First-principles data

## chalcopyrite AgAlTe<sub>2</sub>
revPBE+D3 results
volume: 29.5 Å³/atom
measured: volume = 29.31 Å³/atom (diffraction)

## orthorhombic InLaO<sub>3</sub> (space group Pnma)
SCAN results
theoretical direct gap E<sub>g</sub>^dir: 3.48 eV